DFT results

crystal & space group & case & experimental value & method & remark & result \\
\hline
YNiC2 & Amm2 & - & YNiC2 (Cm): Debye temperature = 582 K (calorimetric, relaxation calorimetry) & DFT-LDA & - & longitudinal sound velocity 7.34 km/s; shear sound velocity 4.25 km/s; characteristic Debye temperature Θ 617 K \\
zinc-blende HgSe & - & - & Debye temperature = 151 K (from elastic constants, 10 MHz pulse-echo elastic constants) & RPBE & - & longitudinal sound velocity 2.74 km/s; shear sound velocity 1.38 km/s; characteristic Debye temperature Θ 142 K \\
rhombohedral Bi & - & - & bulk modulus = 33 GPa (298 K) & PBE+D3 & - & bulk elastic modulus 40 GPa \\
Ni2SiO4 spinel & - & - & a = 8.044 Å (spinel, single crystal, single-crystal X-ray diffraction) & r²SCAN+D3 & - & a-axis length 8.022 Å \\
scheelite WSrO4 & - & - & - & HSE06 hybrid DFT & - & calculated direct gap E_g^dir 6.17 eV \\
orthorhombic Fe7C3 & No. 62 & - & - & BEEF-vdW & - & formation energy from the elements 0.1 eV per atom \\
wurtzite ZnO & P63mc & - & zone-centre LO phonon = 590 cm⁻¹ (wurtzite, single crystal, 298 K, E1, Raman scattering) & revPBE+D3 & - & ω_max(Γ) with LO-TO splitting 538 1/cm \\
B2 TlBr & - & - & zone-centre LO phonon = 101 cm⁻¹ (infrared reflectivity oscillator fit) & GGA-PBE & - & ω_max(Γ) with LO-TO splitting 99.3 1/cm; Γ-point LO phonon wavenumber 99.3 1/cm \\
rhombohedral B4C & R-3m & - & longitudinal speed of sound = 13.3 km/s (ceramic, density 2.50 g/cm3, ultrasonic velocity), transverse speed of sound = 8.897 km/s (polycrystal, ultrasonic), Debye temperature = 1300 K (rhombohedral) & LAK & - & longitudinal sound velocity 14.2 km/s; shear sound velocity 8.97 km/s; characteristic Debye temperature Θ 1498 K \\
BaMnO3 & P63mc & - & - & revPBE & - & low-frequency dielectric constant 30 \\
cubic Laves phase Co2Nb & - & - & formation enthalpy = -13.7 kcal/mol, or -0.198 eV/atom (298 K) & PET-OMat (a learned potential that was trained on PBE), at its own relaxed structure and not DFT's & - & formation energy from the elements -0.2 eV per atom \\
Ca12Al14O33 & I-4 & - & - & PBE+D3 & the highest of several in any direction & Γ-point LO phonon wavenumber 910 1/cm \\
1T-ZrSe2 & No. 164 & - & - & revPBE & it relaxed far from the starting structure; without LO-TO splitting & highest Γ-point phonon frequency 242 1/cm \\
trirutile Ta2MgO6 & - & - & a = 4.719, c = 9.2 Å (diffraction) & r2SCAN meta-GGA & - & a-axis length 4.724 Å; cell length c 9.191 Å \\
K4Nb2S11 & Pca21 & on the r2SCAN+rVV10 structure & - & PBE0 & - & calculated band gap E_g 3.0 eV \\
alpha-Ca & - & - & volume = 43.34 Å³/atom (diffraction) & LAK & - & mean atomic volume 43 Å³ per atom \\